{"formula": "Si3Ge5", "sg": "P-43m", "xc": "GFN1-xTB (tight binding)", "volume per atom [Å^3/atom]": 23.4}
{"formula": "InSbO2Te2", "sg": "Cmmm", "xc": "MACE-MPA-0 (machine-learned potential)", "remark": "without LO-TO splitting", "highest phonon wavenumber at q = 0 (without LO–TO splitting) [1/cm]": 581}
{"formula": "ZnCdO2", "sg": "P3m1", "case": "-3% uniaxial strain along [0001]", "xc": "SevenNet-l3i5 (machine-learned potential)", "volume per atom [Å^3/atom]": 14.6}
{"formula": "Ga2SbAs", "sg": "Pmm2", "xc": "DFT (PBE)", "a-axis lattice constant [angstrom]": 4.236, "unit-cell edge length b [angstrom]": 12.75, "c lattice constant [angstrom]": 5.954, "crystallographic density D_x [g/cc]": 5.206, "⟨d_NN⟩ [angstrom]": 2.551, "shortest center-to-vertex distance in the Ga coordination polyhedron [angstrom]": 2.501}
{"formula": "AlGaTi2", "sg": "Cmmm", "xc": "DFT (PBE)", "polycrystalline transverse sound velocity [km s⁻¹]": 3.764, "θ_D^el [K]": 494.0}
{"formula": "PbSi2C2Sn", "sg": "P3m1", "xc": "DFT (PBEsol)", "crystallographic density D_x [g/cc]": 6.807, "⟨d_NN⟩ [angstrom]": 2.107, "a-axis lattice constant [angstrom]": 3.139, "c lattice constant [angstrom]": 11.61, "average Pb-site bond length (first coordination sphere) [angstrom]": 2.789}
{"formula": "Tb2Mn3Zn9", "sg": "Cmcm", "xc": "DFT (PBE)", "a-axis lattice constant [angstrom]": 13.00, "unit-cell edge length b [angstrom]": 7.872, "c lattice constant [angstrom]": 9.285}
{"formula": "SnZnMgO4", "sg": "Imma", "case": "at 6 GPa", "xc": "GLLB-SC", "conduction-band effective mass [m_e]": 0.36}
{"formula": "magnesium tin nitride", "sg": "P3m1", "xc": "HSE06 hybrid DFT", "calculated minimum direct band gap [eV]": 0.758, "lab value": "MgSnN2 (alloy, Fm-3m): band gap 2.3 eV"}
{"formula": "MnHgTe2", "sg": "R3m", "xc": "DFT (PBE)", "remark": "not the ground state", "largest local magnetic moment (spin contribution) [Bohr magnetons]": 4.282}
{"formula": "lithium bromide", "sg": "P63/mmc", "xc": "PET-OMAD-S+D3(BJ) (machine-learned potential)", "formation energy from the elements [eV/atom]": -1.79, "lab value": "LiBr (NaCl type, Fm-3m): formation enthalpy -83.9 kcal/mol (298 K)"}
{"formula": "GeCO4", "sg": "F-43m", "xc": "HSE06@PBE", "calculated minimum direct band gap [eV]": 5.158}
{"formula": "3C-carborundum", "sg": "F-43m", "xc": "MACE-MPA-0+D3(BJ) (machine-learned potential)", "E − E(R3m) [meV atom⁻¹]": -1.77}
{"formula": "FeCo", "sg": "R-3m", "xc": "MACE-MPA-0 (machine-learned potential)", "formation energy from the elements [eV/atom]": 0.05}
{"formula": "ScLi5N2Te", "sg": "P4/mmm", "case": "on the lattice of Li5GaN2Te", "xc": "HSE06 hybrid DFT", "calculated E_g [eV]": 0.98}
{"formula": "Cu2CdSnO4", "sg": "P-3m1", "xc": "DFT (PBE)", "mean density of states in a window of roughly ±0.2 eV centred on E_F [states/eV per atom]": 0.605, "largest local magnetic moment (spin contribution) [Bohr magnetons]": 0.000}